LDA gives a sheet of MoTe2 an EA of 4.00 eV.
LDA gives NiPdFe2 (P4/mmm, #123) a density of electronic states g(E) within roughly 0.4 eV on either side of the Fermi level of 0.836 states/eV per atom, a spin polarisation near the Fermi level of -34.60 % and a largest local magnetic moment (spin contribution) of 2.662 μB.
PET-OMat-S (machine-learned potential) gives LaCoNiGe2 (P4/nmm) (1 + 1 superlattice) a modulus of rigidity (Hill average) of 41.44 GPa, a modulus of elasticity (Hill average) of 109.6 GPa, a VRH Poisson's ratio of 0.323, an isotropic aggregate VP of 4.544 km s⁻¹, a shear sound speed (polycrystalline) of 2.326 km s⁻¹ and a Debye temperature ΘD from the average sound velocity of 299.2 K.
PET-OMAD-S (machine-learned potential) predicts that PtAg (P4/mmm, #123) (m/n superlattice, m = 1, n = 1) has a volume of 15.7 Å3/atom.
r²SCAN predicts that GaPtHf2 (Pmmm, #47) has a volume of 17.9 Å3/atom.
WC predicts that V2CAs MAX phase (remark: doubtful: it includes the strain energy of another functional's geometry) has a formation energy of -0.60 eV/atom.
In experiments on CaCl2 (Pnnm), a = 6.261, b = 6.429, c = 4.167 Å (298 K, X-ray powder diffraction, on the paper's own axes) and the density is 2.15 g/cm³ (hydrophilite). r²SCAN gives orthorhombic CaCl2 (Pnnm) a lattice parameter a of 6.236 angstrom, a cell parameter along the b axis of 6.495 angstrom, a c-axis lattice parameter of 4.157 angstrom, a density of 2.189 g/cc, an average nearest-neighbor distance ⟨dNN⟩ of 2.745 angstrom and a Cl–neighbour distance averaged over the 3 closest atoms of 2.746 angstrom.
PBEsol+D3(BJ) predicts that Sn2MgBr6 (P-31m, #162) has a calculated electronic band gap of 1.53 eV.
GGA-PBE predicts that NaLiNb2O6 (R3) has a harmonic mean of the directional hole effective masses of 2.406 m_e.
LDA predicts that PdNiTe4 (P2/m) has a density of electronic states g(E) within roughly 0.4 eV on either side of the Fermi level of 0.509 states/eV per atom.
GLLB-SC gives HgZnS2 (Pmn21, #31) an electron effective mass of 0.13 m_e.
Measurements on Ag2O (Pn-3m) find a band gap of 1.2 eV. HSE06 gives cubic argentous oxide a calculated electronic band gap of 1.10 eV.
HSE06 predicts that a sheet of WSSe (two layers, turned 180°, S over W) (remark: doubtful) has an EA of 3.16 eV.
r²SCAN predicts that Cu4Ni2IrCo (Pm, #6) (m/n superlattice, m = 1, n = 1) has a density of electronic states g(E) within roughly 0.4 eV on either side of the Fermi level of 0.782 states/eV per atom, a spin polarisation near the Fermi level of -44.89 % and a largest local magnetic moment (spin contribution) of 1.935 μB.
PBE+D3(BJ) predicts that a sheet of Sb2SeTe2 (bilayer, 180° twist, Te on top of Sb) (remark: doubtful) has an E_vac − E_VBM of 5.26 eV.
GGA-PBEsol gives GaAlCO (P3m1, #156) (m/n superlattice, m = 3, n = 3) a density of electronic states g(E) within roughly 0.4 eV on either side of the Fermi level of 0.084 states/eV per atom.